Computed values

Within r²SCAN+SOC, a (010)-oriented surface of AgTlSe in Pnma, orthorhombic (11.5 Å film) (remark: doubtful: it includes the strain energy of another functional's geometry) is found to have a surface energy of 0.30 J/m2. Within DFT (PBEsol), Ca3CdO4 in Cmmm is found to have a calculated widest gap near the Fermi level of 2.626 eV and a calculated gap between filled and empty levels of 2.626 eV. Te incorporated on the S sublattice in a sheet of NbS₂ (1 in 24) was studied in DFT (PBEsol) (remark: doubtful), where its work function equals 5.24 eV. A (110)-oriented surface of rock-salt InN (6.6 Å film) was studied in DFT (PBEsol), where its mean distance to the nearest neighbour equals 2.208 Å, its distance between the film's outermost nuclei equals 4.813 Å and its shortest distance between two atoms equals 2.178 Å. As measured, SiO2 (alpha, P3121) has a formation enthalpy of -910.94 kJ/mol (298 K). SiO2 in I41/amd was studied in SevenNet-l3i5 (machine-learned potential), where its energy of formation equals -2.52 eV/atom. A neutral Si antisite on the W site in WMo₂Si₆ in C222, orthorhombic (36-atom cell, from the pure elements) was studied in DFT (PBEsol), where its defect formation energy equals 4.32 eV. A neutral missing Sr atom in Sr₂ZrRuO₆ in I4/m, tetragonal (30-atom cell, from the pure elements) was studied in r2SCAN meta-GGA (remark: doubtful: it includes the strain energy of another functional's geometry), where its defect formation energy equals 5.84 eV. Within EAM (force field), a (112̄0)-oriented surface of TiCuAl in P3m1, trigonal (4.2 Å film) is found to have a surface energy of 1.47 J/m2. A (010)-oriented surface of ordered Hf₀.₅Ti₀.₅Se₂ in Pc, monoclinic (12.9 Å film) was studied in DFT (PBEsol), where its mean distance to the nearest neighbour equals 2.558 Å, its distance between the film's outermost nuclei equals 12.43 Å and its shortest distance between two atoms equals 2.464 Å. A (100)-oriented surface of GaIn₂PAs₂ in I4̄m2, tetragonal (4.2 Å film) was studied in revPBE+D3 (remark: doubtful: it includes the strain energy of another functional's geometry), where its surface energy equals 0.62 J/m2. Within DFT (PBE), N incorporated on the O sublattice (next to 1 Ge and 2 Hf) in HfGeO₄ in Cmmm, orthorhombic (6.25% N) is found to have a lattice constant a of 6.573 Å, a lattice constant b of 6.700 Å, a lattice constant c of 3.091 Å, a mean distance from the doped site to its 3 nearest neighbours of 2.053 Å and a change in volume per atom of 0.729 %. Within PBE+D3(BJ), the (0001) surface of hexagonal Na3P in P63/mmc (17.7 Å film) is found to have an ionization energy of 2.67 eV. In experiments on CuBS2 (I-42d), the optical gap is 3.61 eV (at an unstated temperature, by diffuse reflectance, on a powder). A (110)-oriented surface of chalcopyrite CuBS₂ (7.0 Å film) was studied in HSE06 hybrid DFT, where its calculated band gap equals 2.56 eV. Within MACE-MPA-0 (machine-learned potential), a neutral missing Mg atom (site 2 of 2) in Mg₂SnSiN₄ in I4̄, tetragonal (32-atom cell, from the pure elements) is found to have a defect formation energy of 5.91 eV. A (110)-oriented surface of zinc-blende AlAs (10.0 Å film) was studied in MS2 (remark: doubtful: it includes the strain energy of another functional's geometry), where its surface energy equals 0.90 J/m2. A free-standing 2D crystal of Mo₂Se₂STe was studied in PET-OMAD-S (machine-learned potential), where its energy of formation equals -0.64 eV/atom. Ge₂C₃ in R3m, rhombohedral was studied in PET-OMat-S (machine-learned potential) (remark: doubtful: it includes the strain energy of another functional's geometry), where its energy of formation equals 0.79 eV/atom. A sheet of InTe was studied in PBE+D3(BJ), where its ionization energy equals 5.07 eV. Cl incorporated on the S sublattice in HfSSe in P2₁/m, monoclinic (1 in 8) was studied in DFT-LDA (remark: doubtful: it includes the strain energy of another functional's geometry), where its substitution energy equals -0.28 eV. Experimentally, CuO (tenorite, C2/c) has a formation enthalpy of -157.3 kJ/mol (298 K). Within SevenNet-l3i5 (machine-learned potential), CuO in P42/mmc is found to have an energy of formation of -0.59 eV/atom. Within DFT-LDA, a (110)-oriented surface of Ru₂IrNi₂Al₅ in P4mm, tetragonal (8.4 Å film) is found to have a density of states within about 0.2 eV of the Fermi level of 0.618 states/eV per atom. Within DFT-LDA, HfTaSi4 in Pmma is found to have an energy of formation of -0.49 eV/atom. Within DFT (PBEsol), the (11-20) surface of CdHg4Te5 in R3m (6.9 Å film) is found to have a mean distance to the nearest neighbour of 2.779 Å, a distance between the film's outermost nuclei of 5.021 Å and a shortest distance between two atoms of 2.764 Å. Within DFT (PBE), a neutral Al vacancy in InGaAlP3 in Cm (36-atom cell) (remark: doubtful: the moment doesn't fit the electron count, so bands are partly filled on this k-mesh) is found to have a net spin moment of the cell of 1.127 μB and a largest spin moment on one atom of 0.109 μB. Sc₃Al₂GaN₆ in C2/m, monoclinic was studied in MACE-MPA-0 (machine-learned potential), where its volume equals 10.4 Å³/atom. A neutral missing Co atom (site 1 of 2) in Co₃NiSi₈ in I4/mmm, tetragonal (24-atom cell) was studied in DFT (PBE), where its density of states within about 0.4 eV of the Fermi level equals 0.246 states/eV per atom. The (001) surface of rock-salt LuBi in Fm-3m (12.4 Å film) was studied in DFT (PBEsol), where its density of states within about 0.2 eV of the Fermi level equals 0.141 states/eV per atom. The (100) surface of TiNiGe2 in Pmn21 (7.7 Å film) was studied in DFT (PBEsol), where its density of states within about 0.2 eV of the Fermi level equals 0.614 states/eV per atom. A (010)-oriented surface of Y₂Sc₃AlN₆ in C2/m, monoclinic (9.7 Å film) was studied in DFT-LDA, where its electron affinity equals 2.02 eV. A (110)-oriented surface of TiGeSi in F222, orthorhombic (6.4 Å film) was studied in DFT-LDA, where its work function equals 4.75 eV. The (001) surface of Fe3Ni2 in Immm (20.0 Å film) was studied in vdW-DF-cx, where its work function equals 3.96 eV. Within DFT-LDA, a neutral missing Zn atom (site 3 of 3) in ordered Mg₀.₃₇₅Zn₀.₆₂₅O in Amm2, orthorhombic (32-atom cell) is found to have a mean outward shift of the defect site's first shell of neighbours of 0.188 Å and a largest shift of a host atom of 0.199 Å.